DFT results

manganese titanium fluoride MnTiF6 [R-3] / SCAN (remark: doubtful) / harmonic average of the effective mass of holes over crystal directions 1.930 mₑ
In6PAs2Sb3 [P1] / rMS-RPBEl (remark: doubtful: it includes the strain energy of another functional's geometry) / E_form -0.1 eV/atom
magnesium silver zirconium selenide MgAg2ZrSe4 [I-4], +3.6% (001) biaxial strain / AM05 / theoretical lowest direct bandgap 1.963 eV
intermetallic Ba4Pd [Pm-3m] / hybrid DFT (HSE06) / E_form -0.3 eV/atom
niobium vanadium boride NbVB2 [P21/m], ordered, space group P21/m, 60% unlike pairs / DFT (r2SCAN) / theoretical E_gap 0.0 eV
NaCoC4O4 [I-4m2] / BEEF-vdW (remark: doubtful: it includes the strain energy of another functional's geometry) / E_form -0.8 eV/atom
Sn5Ge6C [P3m1] / MS-PBEl / mean atomic volume 26 Å³ per atom
Cd5ZnS2Te4 [Cm], -1.5% (001) biaxial strain / hybrid DFT (HSE06) / theoretical lowest direct bandgap 1.373 eV / total energy per atom referenced to zero strain 4.118 meV atom⁻¹ / mean in-plane stress (negative in compression) -1.290 GPa
CaPt2GaPb [P4/nmm], -0.8% biaxial strain in the (001) plane / LAK / electronic density of states near the Fermi level (within about 0.2 eV) 0.456 states/eV per atom
titanium zirconium tin sulfide TiZrSnS6 [R-3], ordered, space group R-3, 0% unlike pairs / DFT (LDA) (remark: doubtful: it includes the strain energy of another functional's geometry) / relative energy vs. R3 ordering -8.285 meV atom⁻¹
intermetallic Pd2AgCu3 [I4/mmm], ordered, space group I4/mmm, 56% unlike pairs / r²SCAN+SOC (remark: doubtful: it includes the strain energy of another functional's geometry) / relative energy vs. P4/mmm ordering -6.321 meV atom⁻¹
CdFe2O4 [Imma] / DFT-PBEsol / Debye temperature derived from elastic moduli 441.2 K
manganese cobalt oxide MnCoO4 [P21] / DFT (LDA) (remark: doubtful) / magnetic moment per atom 0.3 μB per atom
Rb2GeBr3Cl2I [Cm], ordered, space group Cm, 60% unlike pairs / DFT (r2SCAN) / median optical transition energy 7.599 eV
C15 ZrFe2 [Fd-3m] / DFT-PBEsol / mean atomic volume 14 Å³ per atom; vs expt.: volume = 14.83 Å³/atom (diffraction)
molybdenum niobium nitride Mo4NbN4 [I4/m] / r²SCAN+SOC / mean atomic volume 11 Å³ per atom
niobium nickel silicide NbNi2Si [Fm-3m] / DFT (LDA) (remark: without LO-TO splitting) / highest Γ-point phonon frequency 271 cm^-1
CdSeO4 [Pmn21] / PBE0@PBE / theoretical lowest direct bandgap 4.831 eV
intermetallic Hf2V [C2/m] / DFT-PBEsol (remark: without LO-TO splitting) / highest Γ-point phonon frequency 247 cm^-1
tantalum indium tin carbide Ta4InSnC2 [P-6m2] / DFT (LDA) (remark: doubtful: it includes the strain energy of another functional's geometry) / E_form -0.4 eV/atom
ordered Mg0.25Zn0.75S0.25Te0.75 [R3m] / DFT-PBEsol / electron effective mass m* 0.14 mₑ
CSe2 [Pa-3], at p = 1 GPa / DFT (LDA) / mean atomic volume 24 Å³ per atom
LiHg2TlTe4 [I-42m] / PBEsol+D3(BJ) / mean atomic volume 33 Å³ per atom
sodium molybdenum fluoride Na2MoF6 [P-31m], -0.75% (10-10) biaxial strain / DFT (r2SCAN) / lattice parameter c 4.645 Å / mass per unit volume 3.579 g/cm^3 / average nearest-neighbor distance ⟨dNN⟩ 2.030 Å / shortest Na–neighbor distance in the first coordination shell 2.250 Å / maximum first-shell bond length around sodium 2.273 Å / out-of-plane strain ε⊥ for the (10-10) orientation 0.791 %